formula, symmetry, system, observed, theory, remark, result
tetragonal MnGe2, P4/mmm, ferromagnetic order, -, GGA-PBEsol, -, unit-cell parameter a 2.847 Å; lattice parameter c 5.350 Å; density 7.664 g/cm3; mean nearest-neighbour (NN) spacing 2.471 Å
orthorhombic K2Ru4As3P, Amm2, -, -, rev-vdW-DF2, -, electronic density of states near the Fermi level (within about 0.2 eV) 0.527 states/eV per atom
tetragonal Cs3CrO8, I-42m, -, -, GGA-PBEsol, -, hole eff. mass (directional harmonic avg.) 6.803 m_0; highest spin moment of any atom 1.099 μ_B; MAE per atom (> 0 for easy axis) 0.002 meV/atom; K_MCA (> 0 for an easy axis) 0.022 MJ/m³; element-resolved orbital moment for the most magnetic element -0.032 μ_B
tetragonal AgScSiSe4, I-4, -, -, GGA-PBEsol, -, volume per atom 24.8 A^3/atom
monoclinic Li2HgGeS3Se, Cm, -, -, r²SCAN, -, ΔHf -0.85 eV/atom
rhombohedral In4Ga3P3As4, R3m, pressure: 1.5 GPa, -, HSE, -, unit-cell parameter a 4.094 Å; lattice parameter c 70.50 Å; density 5.165 g/cm3; mean nearest-neighbour (NN) spacing 2.467 Å; smallest first-neighbour distance of arsenic 2.433 Å; first-shell As bond distance (max.) 2.625 Å
orthorhombic Ti2CoNiGe2, Pmc21, -, -, r²SCAN, -, density 7.280 g/cm3; mean nearest-neighbour (NN) spacing 2.433 Å; unit-cell parameter a 3.731 Å; b 7.037 Å; lattice parameter c 6.231 Å; mean distance between the nickel site and the 12 closest atoms 2.658 Å
rhombohedral table salt, R3m, (11-20) in-plane biaxial strain of +3%, unstrained NaCl (Fm-3m): band gap = 8.6 eV (298 K), GGA-PBEsol, -, calculated minimum direct band gap 4.737 eV
tetragonal NbW4Co5, P4/mmm, -, -, PET-OMat-S (machine-learned potential), without LO-TO splitting, highest Γ-point phonon frequency 223 1/cm
tetragonal Ba3CaS4, P4/mmm, -, -, PET-OMat-S (machine-learned potential), -, lowest q = 0 optical phonon frequency ν_opt (minus sign if imaginary) -32.61 1/cm
ZrNiCuIn, F-43m, -, -, r²SCAN, -, ΔHf -0.39 eV/atom
orthorhombic BaYAlO4, Imma, -, -, r²SCAN, -, effective mass of electrons 0.56 m_0
B2 WMo, Pm-3m, +1% biaxial strain in the (001) plane, -, optB88-vdW, without LO-TO splitting, highest Γ-point phonon frequency 168 1/cm
SnGe4Se5, C2/m, -, -, GAM, -, ΔHf -0.11 eV/atom
C3Cl3N3, C2/c, at 8 GPa, -, r2SCAN+D3(BJ), -, effective mass of electrons 2.65 m_0
rhombohedral Ga6Se3S2, R-3m, -, -, PET-OMat-S (machine-learned potential), -, G_VRH 20.92 GPa; isotropic Young's modulus in the Voigt–Reuss–Hill (VRH) scheme 53.84 GPa; single-crystal elastic constant C11 82.72 GPa; single-crystal elastic constant C12 37.29 GPa; single-crystal elastic constant C13 29.78 GPa; single-crystal elastic constant C33 43.91 GPa
orthorhombic MgRh4Al3, Cmmm, -, -, rSCAN, -, calculated band gap Eg 0.00 eV
LiEu2Ga7, P-4m2, -, -, PBE+U, -, unit-cell parameter a 4.387 Å; lattice parameter c 11.01 Å
triclinic C12H14N4O6Zn, P-1, pressure: 0.5 GPa, -, SG4, -, effective mass of electrons 1.76 m_0
rhombohedral Co3Ni3Pt2, R3m, -, -, PET-OMat-S (machine-learned potential), without LO-TO splitting, highest Γ-point phonon frequency 222 1/cm
monoclinic MnIrZn4, C2/m, -, -, PET-OMat-S (machine-learned potential), -, G_VRH 62.24 GPa; isotropic Young's modulus in the Voigt–Reuss–Hill (VRH) scheme 160.9 GPa; polycrystalline Poisson's ratio ν (Hill average) 0.292; vL (polycrystal) 4.611 km/s; polycrystalline transverse sound velocity 2.497 km/s; θD from the mean sound velocity 343.4 K
monoclinic ZrPt2Se6, C2/m, -, -, r2SCAN+rVV10, -, calculated band gap Eg 0.65 eV
monoclinic PtNiSi2, Pm, (001) in-plane biaxial strain of -0.8%, -, r²SCAN, -, volume per atom 13.4 A^3/atom
Pb2AuO2I, R-3m, -, -, HSE03, -, calculated minimum direct band gap 2.514 eV
orthorhombic HgSnAs2, Pmn21, -, -, GGA-PBEsol, doubtful, electronic density of states near the Fermi level (within about 0.4 eV) 0.137 states/eV per atom
LaNiAs2, P4/nmm, -1% biaxial strain in the (001) plane, -, HISS+SOC, -, electronic density of states near the Fermi level (within about 0.2 eV) 0.376 states/eV per atom; strain energy Es 2.346 meV/atom; ⟨σ∥⟩ (tension positive) -1.762 GPa
cubic MnCo2Ge, Fm-3m, (001) in-plane biaxial strain of -1.5%, -, PET-OMat-S (machine-learned potential), -, volume per atom 11.7 A^3/atom
orthorhombic FePtNi4, Cmmm, (100) in-plane biaxial strain of +4.5%, -, SevenNet-0 (machine-learned potential), -, strain energy Es 17.62 meV/atom; ⟨σ∥⟩ (tension positive) 4.614 GPa
monoclinic Mn2SiGe, P21, (001) in-plane biaxial strain of +0.8%, "unstrained MnSi0.5Ge0.5 (alloy, B20 cubic chiral, P213): saturation moment per atom = 0.5 μB (high-field magnetization)", GGA-PBEsol, -, net magnetic moment μ 0.50 μ_B/atom
Sc6In2N, Fm-3m, -, -, TM, -, ΔHf -0.78 eV/atom
tetragonal LaYO2Te, I4mm, (001) in-plane biaxial strain of -2.4%, -, BLYP, -, hole eff. mass (directional harmonic avg.) 0.481 m_0
alpha-MoB2, P6/mmm, -, -, GGA-PBEsol, -, electronic density of states near the Fermi level (within about 0.2 eV) 0.482 states/eV per atom; ⟨vF⟩ 6.568 10⁵ m/s